Q: What does r2SCAN give for calcium tetraborate (CaB4O7) (#62)?
A: The volume per atom is 8.1 Å³ per atom.

Q: What does PBEsol give for hafnium(IV) nitride (Hf3N4) (#74)?
A: The calculated band gap Eg is 0.82 eV.
Experimentally, Hf3N4 (I-43d) has a band gap of 1.8 eV (at an unstated temperature, by x-ray absorption and emission).

Task: estimate the HSE06 result for aluminum tantalate (AlTaO4) (#109).
Answer: calculated band gap Eg 4.30 eV

Task: estimate the r2SCAN result for cubic spinel cadmium chromite.
Answer: maximum local magnetic moment 2.45 μB, saturation magnetic polarisation Js 0.00 T and energy of the lowest non-ferromagnetic order relative to the ferromagnetic state -2 meV per magnetic atom

Task: estimate the r2SCANh result for gamma-Ge3N4 (Fd-3m).
Answer: calculated band gap Eg 3.43 eV

Task: estimate the r2SCAN+rVV10 result for HfSn2 (Fddd).
Answer: elastic shear modulus 57 GPa and tensile modulus 144 GPa

Task: estimate the HSEsol result for HgTe2 (#154).
Answer: volume per atom 31.3 Å³ per atom

Q: What does a hydrogen-like model (on r2SCAN+rVV10's band mass) give for Si on P's site in BPH (Cm) (remark: a hydrogen-like estimate)?
A: The dopant acceptor ionisation energy from the valence-band edge is 0.20 eV and the energy separation between the deepest defect level and the nearest band edge is 0.20 eV.

Task: estimate the r2SCAN+rVV10 result for monoclinic MoGd2O6.
Answer: enthalpy of formation -3.20 eV per atom

Task: estimate the r2SCAN+rVV10 result for a Ba4As2Br(0001) slab (#166).
Answer: E_surf 0.27 J/m²

Task: estimate the the study of doping limits (r2SCAN+rVV10, against HSE06's band edges) result for CdInPTe (R3m).
Answer: p-type doping limit relative to the valence band maximum 0.15 eV and n-type dopability limit below the conduction-band minimum (CBM) -0.59 eV

Task: estimate the r2SCAN result for interstitial He in CsTh2Ni6Si6 (I4/mmm) (remark: in a cell of 30 atoms).
Answer: E_bind (single He interstitial) -0.60 eV and relaxation volume of one He interstitial 8.9 Å3

Task: estimate the r2SCAN result for Zr3Pb2B4 (P-6m2).
Answer: volume per atom 15.4 Å³ per atom

Task: estimate the r2SCAN result for an Ir3Re(30-31) slab (#194).
Answer: E_surf 3.01 J/m²

Q: What does r2SCAN give for Al4Hg2Ti5 (#139)?
A: The compression modulus is 107 GPa.

Q: What does r2SCAN+rVV10 give for Cr3Ga4Zn2Te12 (#12)?
A: The E_exf per unit area is 16.2 meV/Å².

Task: estimate the a learned potential, on a structure that the potential relaxed and DFT didn't result for Sr2MgO2Br2 (I4/mmm).
Answer: volume after relaxation with a machine-learning interatomic potential instead of DFT 19.35 Å³ per atom, MLIP formation energy (MLIP-relaxed structure, no DFT relaxation) -2.811 eV per atom and energy relative to competing phases from a machine-learning potential, on a geometry optimized with the potential but not with DFT 45 meV/atom

Task: estimate the HSE06 result for zinc sulfate (ZnSO4) (#82).
Answer: enthalpy of formation -1.53 eV per atom
Measurements on ZnSO4 (orthorhombic, Pnma) find a formation enthalpy of -980 kJ/mol.

Q: What does r2SCAN give for VTi4Th2Ca2RbO16 (#14)?
A: The maximum local magnetic moment is 1.30 μB, the saturation magnetic polarisation Js is 0.00 T and the energy of the lowest non-ferromagnetic order relative to the ferromagnetic state is -16 meV per magnetic atom.

Task: estimate the r2SCAN result for Li7SrCo10Al12 (Amm2).
Answer: enthalpy of formation -0.35 eV per atom

Q: What does G0W0 with spin-orbit coupling give for Ga10Zn5Se12S8 (#121)?
A: The calculated band gap Eg is 2.65 eV.

Q: What does r2SCAN give for CaScMg7Sn (Amm2)?
A: The compression modulus is 41 GPa.

Task: estimate the r2SCAN result for Li2SnO3 (C2/m).
Answer: compression modulus 99 GPa

Task: estimate the HSE06 result for CdCsAs (#129).
Answer: calculated band gap Eg 0.80 eV